DFT-LDA predicts that LaScPt2Zn (I-4m2) (on the lattice of SrScPt2Zn) has an electronic DOS in a window of about ±0.2 eV centered on the Fermi energy of 0.764 states/eV per atom.
Experiment gives SrZn5 (Pnma) a volume of 19.59 Å³/atom (diffraction). r²SCAN predicts that SrZn5 (F-43m) has an average volume per atom of 18.7 Å^3/atom.
AK13 predicts that MgZnSi2P4 (I-4) has a theoretical bandgap energy of 2.53 eV.
TM predicts that Al2PAs (Pmc2_1) (under 6 GPa pressure) has an average volume per atom of 20.1 Å^3/atom.